DFT results

formula, symmetry, case, functional, remark, result, observed
Sn₃Si, P3m1, -, DFT (r2SCAN), -, density of states within about 0.2 eV of the Fermi level 0.048 states/eV per atom, -
NbW3O8, Cmmm, on the lattice of NbV3O8, DFT (PBEsol), -, mean distance to the nearest neighbour 1.903 Å; mean distance from the W site to its 6 nearest neighbours 1.945 Å, -
PdCu₂In₃, R3m, at 4 gigapascals, MACE-MPA-0 (machine-learned potential), -, volume 19 Å³ per atom, -
CoNi₄Si₁₀, R-3m, [0001] axis strained uniaxially by -1.5%, WC, -, density of states within about 0.4 eV of the Fermi level 0.222 states/eV per atom, -
Ga₂SeS, P3m1, P3m1 atomic arrangement with 0% mixed pairs, PBE+D4, doubtful: it includes the strain energy of another functional's geometry, energy relative to the P-6m2 order with 33% unlike pairs 0.614 meV/atom, -
Nb2CuCo, P4/mmm, -2% uniaxial strain along [110], DFT (PBE), -, mean transverse strain 0.949 %, -
AgScO₂, P6₃/mmc, -, DFT (PBEsol), -, volume 14 Å³ per atom, -
Ga3AlO6, R3, +0.8% biaxial strain in the (0001) plane, PET-OMAD-S (machine-learned potential), -, volume 10 Å³ per atom, -
HfZrC₂, R-3m, -, DFT (r2SCAN), -, density of states within about 0.2 eV of the Fermi level 0.125 states/eV per atom, -
cubic strontium zirconium oxide, -, at 1.5 gigapascals, rigid-ion Morse (force field), -, volume 14 Å³ per atom, SrZrO3 (Pnma) at ambient pressure: volume 13.79 Å³/atom (diffraction)
TaTi₃Si₃Ge, Pm, -, DFT (PBE), -, density of states within about 0.2 eV of the Fermi level 0.593 states/eV per atom, -
TiSiO₄ (titanium orthosilicate), Cmmm, -, DFT (r2SCAN), -, volume 9 Å³ per atom, -
In₂AsSb, P-4m2, cell parameters taken from In₂PSb, PET-MAD-S 1.6 (machine-learned potential), without LO-TO splitting, top optical phonon 215 cm⁻¹, -
Ga₂AlAs₃, I-4m2, -, DFT (PBEsol), -, shear modulus (Hill average) 41.82 GPa; Young's modulus (Hill average) 104.7 GPa; elastic constant C11 133.8 GPa; elastic constant C12 26.06 GPa; elastic constant C13 51.01 GPa, -
TaW₂Ti, Pmmm, -, DFT (PBE), -, density of states within about 0.2 eV of the Fermi level 1.213 states/eV per atom; mean Fermi velocity 4.526 10⁵ m/s, -
ScNbO₄ (scandium orthoniobate), P-4m2, cell parameters taken from YNbO₄, DFT-LDA, doubtful, mean electron mass 0.59 electron masses, -
Al₃P₂As, P3m1, -, WC, -, hole mass (harmonic mean over directions) 0.311 m_e, -
CdHgBr₂I₂, P-4m2, [110] axis strained uniaxially by +1%, PBE+D3(BJ), -, mean transverse strain -0.447 %, -
ZnBi₂Te₄, -, "free-standing 2D crystal, biaxial strain ε∥ = +2.4%", HSE06@PBE, -, electron affinity 4.4 eV, -
InGe₂SbS₅, -, free-standing 2D crystal, DFT-LDA, doubtful, ionization potential 5.7 eV, -
Co₂CuIn, P3m1, -, RPBE, -, density of states within about 0.2 eV of the Fermi level 0.806 states/eV per atom; largest spin moment on one atom 1.855 μB, -
LiSbS2, C2/c, +1.6% uniaxial strain along [010], r2SCAN+D3(BJ), doubtful: the gap is so narrow that the bands may be crossed or inverted, calculated smallest direct gap 0.274 eV, -
ZrVS4, P-3m1, -, DFT-LDA, -, net moment 0.2 μB per atom, -
B2 cobalt monoaluminide, Pm-3m, -, DFT (PBEsol), -, volume 11 Å³ per atom, -